Calculated properties

1. trigonal In$_3$Te$_2$S (P$\bar{3}$m1): SevenNet-l3i5 (machine-learned potential) cell volume per atom 28 A^3/atom
2. tetragonal ScBa$_2$BiO$_6$ (P4/mmm), ordered, space group P4/mmm, 33% unlike pairs: r²SCAN cell volume per atom 15 A^3/atom
3. HfPtS4 (P2/m), -1.6% uniaxial strain along [001]: MACE-MPA-0+D3(BJ) (machine-learned potential) strain energy 1.375 meV/atom, uniaxial tensile stress (negative in compression) -1.408 GPa
4. Ti6CN5 (C2/m), -1% biaxial strain in the (100) plane: r²SCAN cell volume per atom 9 A^3/atom
5. Hg4Zn4S5Se3 (Cm), +2% uniaxial strain along [100]: PBEsol lattice parameter a 15.35 Å, cell length b 4.003 Å, cell parameter along the c axis 14.03 Å, density 6.447 g/cm^3, mean nearest-neighbour distance 2.406 Å, d$_{min}$(Hg–first shell) 2.530 Å
6. monoclinic Zn$_2$CdHgTe$_4$ (Cm): PET-OMat-S (machine-learned potential) cell volume per atom 33 A^3/atom
7. Cu, +1.6% uniaxial deformation along [111]: EAM (force field) cell volume per atom 12 A^3/atom; vs lab value: unstrained Cu (Fm-3m): volume = 11.81 Å³/atom (diffraction)
8. PtV2P2Br2 (C2/m), +2% uniaxial strain along [100]: WC average DOS within approximately ±0.2 eV of the Fermi level 0.499 states/eV per atom
9. trigonal Pb$_5$Ge$_2$Si$_5$ (P3m1): PET-OMat-S (machine-learned potential) (remark: without LO-TO splitting) highest-frequency Γ mode without LO–TO splitting 491 cm^-1
10. monoclinic GeSi$_2$O$_6$ (C2): AM05 computed lowest direct bandgap 4.597 eV
11. monoclinic HgBe$_7$Te$_8$ (Pm): r²SCAN cell volume per atom 24 A^3/atom
12. zinc-blende ZnO: r²SCAN (remark: without LO-TO splitting) highest-frequency Γ mode without LO–TO splitting 383 cm^-1; vs lab value: ZnO (P63mc): highest zone-centre phonon = 552 cm⁻¹ (the silent B1 mode, at 10 K, by inelastic neutron scattering, on a single crystal)
13. WVS4 (P-3m1), -1% biaxial strain in the (0001) plane: PBE+D3(BJ) average DOS within approximately ±0.4 eV of the Fermi level 0.291 states/eV per atom, spin polarization near the Fermi level -15.28 %, highest spin moment of any atom 0.675 μB, strain energy 3.093 meV/atom, ⟨σ$_∥$⟩ (tension positive) -2.737 GPa
14. CsBa2AsBr2 (P-6m2), biaxially strained by +1.5% in the (0001) plane: PBE (remark: doubtful) static relative permittivity 13
15. wurtzite LiF, (0001) plane strained biaxially by +2%: PBEsol strain energy 1.290 meV/atom, ⟨σ$_∥$⟩ (tension positive) 0.985 GPa
16. Rh5B4 (P63/mmc), -2% uniaxial strain along [11-20]: PBEsol cell volume per atom 11 A^3/atom; vs lab value: unstrained Rh5B4 (P63/mmc): volume = 10.72 Å³/atom (diffraction)
17. tetragonal KAlHf$_2$O$_6$ (P4/mmm): SevenNet-0 (machine-learned potential) formation enthalpy -2.5 eV/atom
18. tetragonal Ga$_3$As$_2$Sb (I$\bar{4}$m2): r²SCAN cell volume per atom 25 A^3/atom
19. rhombohedral ZrTiN$_2$ (R$\bar{3}$m), in the unit cell of ZrMoN$_2$: r²SCAN mean nearest-neighbour distance 2.210 Å, ⟨d⟩ from the Ti site to its 6 NNs 2.191 Å
20. α-HgI2 (P42/nmc), +2.4% biaxial strain in the (001) plane: GW (G₀W₀@PBE) computed lowest direct bandgap 1.912 eV; vs lab value: unstrained HgI2 (tetragonal, P42/nmc): band gap = 2.13 eV (300 K, direct)
21. TaTeSe, sheet: r²SCAN wavenumber of the lowest-lying optical phonon at the Brillouin zone centre (negative if imaginary) -100.8 cm^-1
22. trigonal In$_8$Se$_5$S$_3$ (P3m1): PBE+D3(BJ) wavenumber of the lowest-lying optical phonon at the Brillouin zone centre (negative if imaginary) 13.09 cm^-1
23. monoclinic PtNi$_5$ (C2/m): r²SCAN total magnetic moment per atom 0.7 μB/atom
24. rhombohedral Li$_2$CdZnF$_6$ (R3), (11$\bar{2}$0) plane strained biaxially by -0.5%: PBEsol (remark: doubtful) hole effective mass (harmonic mean over directions) 3.354 m_e